1. chalcopyrite-type ZnSiP₂: HSE06 theoretical minimum direct band gap 2.00 eV, D_calc 3.38 g/cm3; vs measured: smallest direct gap 3.03 eV (80 K, thermoreflection), density 3.39 g/cm³ (X-ray)
2. EuSbO₄ [P2/c]: r2SCAN theoretical minimum direct band gap 0.60 eV
3. indium chloride InCl [P4/nmm]: r2SCAN+rVV10 theoretical minimum direct band gap 1.83 eV
4. monoclinic perovskite BiMnO₃ [C2/c]: HSE06 theoretical minimum direct band gap 1.41 eV, D_calc 8.44 g/cm3; vs measured: band gap 0.9 eV (monoclinic distorted perovskite, powder, soft X-ray emission and absorption); BiMnO3 (perovskite): density 8.43 g/cm³ (from unit-cell volume)